First-principles data

SO<sub>3</sub> in P-42<sub>1</sub>c, P = 2 GPa
functional: r2SCAN+D3(BJ)
atomic volume: 12 Å³/atom
expt.: SO3 (Pna21) at ambient pressure: volume 14.49 Å³/atom (diffraction)

WSi in P2<sub>1</sub>3, under uniaxial strain of +4.5% in the [111] direction
functional: r²SCAN
electronic DOS in a window of about ±0.2 eV centered on the Fermi energy: 0.573 states/eV per atom
E<sub>strained</sub> − E<sub>unstrained</sub>: 30.02 meV atom⁻¹
tension-positive uniaxial stress: 14.61 GPa

HgN<sub>4</sub>H<sub>8</sub>Cl<sub>2</sub> in C2/m, same cell size and shape as ZnN<sub>4</sub>H<sub>8</sub>Cl<sub>2</sub>
functional: HSE06
calculated band gap E<sub>g</sub>: 4.4 eV

C<sub>32</sub>H<sub>22</sub>Br<sub>2</sub>O<sub>2</sub> in P-1
functional: r2SCAN+D3(BJ)
remark: doubtful
directionally averaged hole effective mass (harmonic mean): 1.466 m₀

AuGe4 in P3121
functional: SevenNet-0 (machine-learned potential)
remark: doubtful: it relaxed to a cell whose proportions differ from the given one's by over 8%
enthalpy of formation: 0.1 eV/atom

C<sub>2</sub>N<sub>2</sub>S in Pbca, +2% (100) biaxial strain
functional: r2SCAN+D3(BJ)
E<sub>strained</sub> − E<sub>unstrained</sub>: 0.871 meV atom⁻¹
mean in-plane normal stress in the tension-positive convention: 0.405 GPa

UIrGa<sub>5</sub> in P4/mmm, uniaxial ε_[100] = +1.5%, ε<sub>⊥</sub> = 0
functional: TM
calculated band gap E<sub>g</sub>: 0.0 eV

Sc<sub>4</sub>Ni<sub>6</sub>SnGe<sub>3</sub> in Pm, P = 4.5 GPa
functional: r²SCAN
a-axis lattice constant: 7.234 Å
lattice constant b: 4.148 Å
unit-cell parameter c: 7.311 Å
crystal density: 6.971 g cm⁻³
average nearest-neighbour interatomic distance: 2.511 Å
shortest bond length from Sc to its first coordination sphere: 2.447 Å

Na<sub>2</sub>ReF<sub>6</sub> in P-3m1
functional: HSE06
calculated band gap E<sub>g</sub>: 3.7 eV

CsVCl<sub>3</sub> in P6<sub>3</sub>/mmc, +0.5% (0001) biaxial strain
functional: N12
remark: doubtful: the run may have ended in a false, metastable or unconverged electronic or spin state
calculated band gap E<sub>g</sub>: 0.0 eV

SiC2N4 in Pn-3m, +2% biaxial strain in the (001) plane
functional: PBEsol
atomic volume: 21 Å³/atom

BeCdHgTe<sub>3</sub> in Cm
functional: GLLB-SC
calculated minimum direct energy gap: 1.345 eV

C<sub>4</sub>H<sub>5</sub>N<sub>2</sub>O<sub>3</sub>P in P2<sub>1</sub>/c, P = 1 GPa
functional: r2SCAN+D3(BJ)
remark: doubtful
directionally averaged hole effective mass (harmonic mean): 2.152 m₀

MnGa2Al6 in P-62m
functional: PET-OMat-S (machine-learned potential)
enthalpy of formation: -0.1 eV/atom

CsHgN<sub>3</sub>O<sub>6</sub> in R3
functional: HSE06
average electron effective mass: 0.43 m₀

Fe5GaIn2 in P4/mmm, at 5 GPa
functional: GAM
electronic DOS in a window of about ±0.4 eV centered on the Fermi energy: 0.851 states/eV per atom
spin polarisation near the Fermi level: -65.66 %
largest on-site spin moment: 2.952 μB

Ni<sub>2</sub>CuSb in P4/mmm
functional: PBEsol
atomic volume: 13 Å³/atom

TlAgCdS<sub>2</sub> in P2/c
functional: HSE06
atomic volume: 27 Å³/atom

TlNa<sub>4</sub>Cl<sub>5</sub> in Immm
functional: r²SCAN
atomic volume: 25 Å³/atom

In<sub>3</sub>AlP<sub>2</sub>Sb<sub>2</sub> in P3m1
functional: PBEsol
enthalpy of formation: -0.1 eV/atom

InSeO3F in P-1
functional: MN15
calculated band gap E<sub>g</sub>: 6.6 eV

YAg<sub>2</sub>Si<sub>2</sub> in I4/mmm
functional: HSE12s
electronic DOS in a window of about ±0.2 eV centered on the Fermi energy: 0.170 states/eV per atom

TiPt2S2Se4 in P-3m1, -2% biaxial strain in the (0001) plane
functional: vdW-DF-cx
electronic DOS in a window of about ±0.2 eV centered on the Fermi energy: 0.268 states/eV per atom
E<sub>strained</sub> − E<sub>unstrained</sub>: 7.493 meV atom⁻¹
mean in-plane normal stress in the tension-positive convention: -2.940 GPa

MoIrAu in P2<sub>1</sub>/m
functional: r2SCAN+rVV10
electronic DOS in a window of about ±0.2 eV centered on the Fermi energy: 0.589 states/eV per atom

MoC in P6<sub>3</sub>/mmc
functional: BEEF-vdW
enthalpy of formation: 0.0 eV/atom
expt.: MoC (phase not stated): formation enthalpy -8.368 kJ/mol (298 K)

Sc<sub>2</sub>AsTe in P6<sub>3</sub>/mmc
functional: PBEsol
enthalpy of formation: -1.4 eV/atom

IrMn in P4/mmm
functional: HSE06
enthalpy of formation: -0.2 eV/atom

Sr<sub>2</sub>Ni<sub>6</sub>Sn in C2/m, under uniaxial strain of -0.5% in the [100] direction
functional: HSE06
calculated band gap E<sub>g</sub>: 0.0 eV

Sc<sub>4</sub>TeS<sub>2</sub> in Cmcm, +0.5% (010) biaxial strain
functional: PBEsol
atomic volume: 20 Å³/atom

Nb<sub>4</sub>C<sub>3</sub>P in R-3m
functional: PBEsol
remark: without LO-TO splitting
highest Γ-point phonon frequency: 647 cm-1

Ag<sub>2</sub>Bi<sub>2</sub>ZrO<sub>4</sub>Se<sub>2</sub> in I4/mmm
functional: r²SCAN
average electron effective mass: 0.24 m₀

wurtzite HgS in P63mc
functional: r²SCAN
elastic tensor component C<sub>44</sub>: 12.26 GPa
VRH Poisson's ratio: 0.384
polycrystalline longitudinal sound velocity: 3.241 km/s
polycrystalline shear wave velocity: 1.409 km/s
θ<sub>D</sub> from the mean sound velocity: 159.5 K
expt.: HgS (cinnabar, P3121): longitudinal speed of sound 2.4 km/s, transverse speed of sound 1.27 km/s; HgS (phase not stated): Debye temperature 152 K (calorimetric, extrapolated to 0 K)